Calculations on CsAgC₂ (space group P4₂/mmc, no. 131) with HSE06 hybrid DFT (remark: doubtful: two programs disagree under PBEsol) yield a lattice parameter c of 8.951 Å. Experiment gives CsAgC2 (P42/mmc) c = 8.528 Å.
With DFT (PBEsol), we obtain for MnPtNi₂N (space group P4/mmm, no. 123) (120° spin-spiral state) a mean nearest-neighbor separation of 2.047 Å.
With GAM, we obtain for Ba₂SrSn₂O₇ (space group I4/mmm, no. 139) (at 10 GPa) a V/N of 14.7 Å3/atom.
Calculations on LaNi (space group P6₃/mmc, no. 194) with HSE06 hybrid DFT yield a theoretical VBM–CBM gap of 0.00 eV. Experimentally, LaNi (Cmcm) has a band gap of 0 eV (a metal, no gap).